Computed values

Within PBEsol+D3(BJ), the (110) surface of chalcopyrite AgAlS2 (6.0 Å film) is found to have a VBM depth below vacuum of 6.1 eV.
Within DFT-PBEsol, the (100) surface of orthorhombic LaScO3 in Pnma (11.5 Å film) is found to have a theoretical direct gap Eg,dir of 3.734 eV. As measured, bulk LaScO3 (Pnma) has a band gap of 6.0 eV (onset of optical conductivity).
Na2NiAlF7 in Imma was studied in DFT-PBEsol, where its net magnetic moment μ equals 0.2 μ_B/atom. As measured, it has a saturation moment per atom of 0.00755 μB (spontaneous moment, extrapolated to 0 K, magnetisation).
A lead-for-aluminum substitution in tetragonal Al2 O4 Zn1 in I41/amd (1 in 8) was studied in DFT-PBEsol (remark: doubtful), where its net spin magnetization integrated over the cell equals 0.061 Bohr magnetons and its largest on-site spin moment equals 0.014 Bohr magnetons.
The (100) surface of tetragonal Mn2 Sb1 in P4/nmm (7.7 Å film) was studied in DFT-PBEsol (remark: not the ground state), where its work function equals 4.3 eV.
Within DFT-PBEsol, monoclinic Co1 Ge4 Si11 in Cm (close pair) (remark: doubtful: the moment doesn't fit the electron count, so bands are partly filled on this k-mesh) is found to have a net spin magnetization integrated over the cell of 1.474 Bohr magnetons and a largest on-site spin moment of 0.630 Bohr magnetons.
A neutral Zr-on-Ti antisite in ZrTiN2 in R-3m (28-atom cell) was studied in DFT-PBE, where its near-Fermi-level density of states (DOS, window half-width ≈ 0.4 eV) equals 0.399 states/eV per atom.
The (0001) surface of InAl3 in P63/mmc (12.8 Å film) was studied in RPBE, where its work function equals 3.6 eV.
Within MACE-MPA-0 (machine-learned potential), tetragonal Ag1 Ru3 in P4/mmm is found to have a single-crystal elastic constant C44 of 83.28 GPa, a ν_VRH of 0.288, a vL (polycrystal) of 5.066 km s⁻¹, an aggregate shear-wave velocity VS of 2.765 km s⁻¹ and a θD from elastic constants of 373.8 K.
Within DFT (r2SCAN), B20 AuBe (remark: doubtful) is found to have a near-Fermi-level density of states (DOS, window half-width ≈ 0.4 eV) of 0.206 states/eV per atom.
Within HSE03, C substituting for N (site 7 of 8) in YSc5In2N8 in R3m (1 in 24) (remark: doubtful: the moment doesn't fit the electron count, so bands are partly filled on this k-mesh) is found to have a theoretical largest gap near EF of 1.333 eV, a theoretical E_gap (HOMO-LUMO) of 0.000 eV, a net spin magnetization integrated over the cell of 0.556 Bohr magnetons and a largest on-site spin moment of 0.218 Bohr magnetons.
A fluorine-for-oxygen substitution in rhombohedral ordered Mg0.5Zn0.5O in R-3m (1 in 14) was studied in DFT-PBE, where its cell parameter a equals 3.069 Å, its lattice parameter c equals 15.00 Å, its avg. dopant–NN distance (6 neighbors) equals 2.291 Å and its relative change in volume per atom equals 3.172 %.
monoclinic Cl4 Hf1 in P2/c was studied in PBE+D3(BJ), where its mean interatomic distance between hafnium and its 6 nearest neighbouring atoms equals 2.478 Å.
Within rigid-ion Morse (force field), the (100) surface of rutile SnO2 (7.3 Å film) is found to have a specific surface energy of 2.2 J m⁻².
The (110) surface of tetragonal Al3 Cu1 in P4/mmm (5.9 Å film) was studied in DFT-PBE (remark: doubtful: the k-mesh, or the interpolation on it, may be too coarse), where its near-Fermi-level density of states (DOS, window half-width ≈ 0.2 eV) equals 0.455 states/eV per atom.
Within PET-MAD-S 1.6 (machine-learned potential), hexagonal Al1 N1 W2 in P63/mmc is found to have a softest optical mode frequency at q = 0 (negative if unstable) of 51.96 1/cm.